crystal & symmetry & case & functional & remark & result & experiment \\
\hline
Au2 Cd1 Se1 Si1 Te3 & No. 8 & - & SevenNet-l3i5 (machine-learned potential) & without LO-TO splitting & highest phonon wavenumber at q = 0 (without LO–TO splitting) 338 cm-1 & - \\
TaW5Li4 & Cmmm & - & DFT (LDA) & doubtful: the cell and its end members may not have kept one structure & energy of mixing ΔE$_{mix}$ (reference states: Ta$_3$Li$_2$ and W$_3$Li$_2$, both in space group I4/mmm) 28.03 meV/atom & - \\
Au2 Cu1 Sn1 & No. 123 & - & r2SCAN+SOC & - & cell volume per atom 17.3 A^3/atom & - \\
Bi1 In4 Sb3 & No. 107 & under 2 GPa pressure & MACE-MPA-0 (machine-learned potential) & without LO-TO splitting & highest phonon wavenumber at q = 0 (without LO–TO splitting) 142 cm-1 & - \\
rock-salt zirconium mononitride & No. 225 & - & DFT-PBEsol & - & cell volume per atom 11.8 A^3/atom & volume 11.99 Å³/atom (diffraction) \\
La1 Li3 Sb2 & No. 164 & - & DFT (r2SCAN) & - & lowest zone-center optical phonon frequency (negative if imaginary) 86.39 cm-1 & - \\
Ag2CdSnSTe3 & Cm & -3% uniaxial strain along [010], other dimensions held & DFT (r2SCAN) & without LO-TO splitting & highest phonon wavenumber at q = 0 (without LO–TO splitting) 304 cm-1 & - \\
Hf2 Ni1 Ta1 & No. 123 & - & hybrid DFT (HSE06) & - & formation energy per atom -0.15 eV atom⁻¹ & - \\
Co1 Ta2 & No. 140 & - & DFT (r2SCAN) & - & lowest zone-center optical phonon frequency (negative if imaginary) 90.02 cm-1 & - \\
Ag2 Be1 S4 Ti1 & No. 121 & - & DD-RSH-CAM & - & computed band gap E$_g$ 2.41 eV & - \\
La1 Li1 Te2 & No. 156 & - & DFT (r2SCAN) & - & cell volume per atom 34.9 A^3/atom & - \\
K2 S4 Sn1 Sr1 & No. 121 & (001) in-plane biaxial strain of -1.5% & r2SCAN+D3(BJ) & without LO-TO splitting & highest phonon wavenumber at q = 0 (without LO–TO splitting) 336 cm-1 & - \\
hexagonal diamond silicon & - & (11$\bar{2}$0) in-plane biaxial strain of +1% & DFT (LDA) & without LO-TO splitting & highest phonon wavenumber at q = 0 (without LO–TO splitting) 501 cm-1 & unstrained Si (4-layer polytype, P63/mmc): highest zone-centre phonon 516 cm⁻¹ (powder, Raman at room temperature) \\
Bi1 S2 Ti1 & No. 187 & cell parameters taken from TiBiSe$_2$ & DFT-PBEsol & - & density of states N(E) averaged over approximately E$_F$ ± 0.2 eV 0.553 states/eV per atom; mean Fermi speed 4.633 10⁵ m/s; spin polarization around the Fermi energy 2.06 %; maximum spin magnetic moment on a single atom 0.506 μB & - \\
Ag1 Ca1 Cl1 Se1 & No. 166 & - & TASK & - & hole effective mass (harmonic mean over directions) 0.938 m_0 & - \\
N1 Ni1 Si1 Y1 & No. 129 & cell parameters taken from LaNiSiN & DFT (r2SCAN) & - & density of states N(E) averaged over approximately E$_F$ ± 0.2 eV 0.426 states/eV per atom & - \\
Al2 Ge1 Ni2 & No. 164 & - & hybrid DFT (HSE06) & - & B$_0$ 150 GPa & - \\
B1 N2 Na2 Rb1 & No. 139 & - & DFT (r2SCAN) & - & effective mass of electrons 0.40 m_0 & - \\
Cd6 Hf1 O8 & No. 225 & - & HISS & - & effective mass of electrons 0.26 m_0 & - \\
Ni1 Rh1 Y1 & No. 187 & - & MACE-MPA-0 (machine-learned potential) & - & cell volume per atom 18.8 A^3/atom & - \\
alpha-tungsten(VI) oxide & No. 130 & +3% axial strain along [110] at fixed cross-section & hybrid DFT (HSE06) & doubtful & lowest zone-center optical phonon frequency (negative if imaginary) -316.2 cm-1 & - \\
scandium aluminate & No. 26 & - & vdW-DF-cx & - & computed minimum direct band gap 3.742 eV & - \\
Mg1 Pb1 Se3 Sn1 & No. 44 & - & DFT (LDA) & - & formation energy per atom -0.70 eV atom⁻¹ & - \\
Al2 B1 Ga1 N4 & No. 121 & under 9 GPa pressure & DFT-PBEsol & without LO-TO splitting & highest phonon wavenumber at q = 0 (without LO–TO splitting) 856 cm-1 & - \\